DFT results

According to GGA-PBEsol, Hf2TiWO8 (space group Pmmm) (+2.4% strain applied along the [100] axis) has a cell volume per atom of 11.7 A^3/atom.
According to GGA-PBEsol, SiSn (space group F-43m) has a cell volume per atom of 26.9 A^3/atom.
According to GGA-PBEsol, tin(II) sulfide (space group Pnma) (ε_biax = -2.4% in the (010) plane) has a cell volume per atom of 22.7 A^3/atom. In experiments on unstrained SnS (Pnma), the volume is 24.31 Å³/atom (diffraction).
According to AM05, Ca2TiSnO6 (space group P4/mmm) has a cell volume per atom of 12.4 A^3/atom.
At the DFT-LDA level, monoclinic Cu6Sn5 shows a cell volume per atom of 16.8 A^3/atom. In experiments on it, the volume is 17.78 Å³/atom (diffraction).
At the SevenNet-0 (machine-learned potential) level, manganese(II) chromite (space group F-43m) (ε_biax = +1% in the (001) plane) shows a cell volume per atom of 11.4 A^3/atom. In the lab, unstrained MnCr2O4 (Fd-3m) shows a volume of 10.72 Å³/atom (diffraction).
According to DFT-LDA, rutile GeO2 (space group P42/mnm) has a cell volume per atom of 9.4 A^3/atom. In experiments on it, the volume is 9.26 Å³/atom (diffraction).
At the GGA-PBEsol level, Sn2GeSi5 (space group Pm) (ε_biax = +1.5% in the (100) plane) shows a cell volume per atom of 24.6 A^3/atom.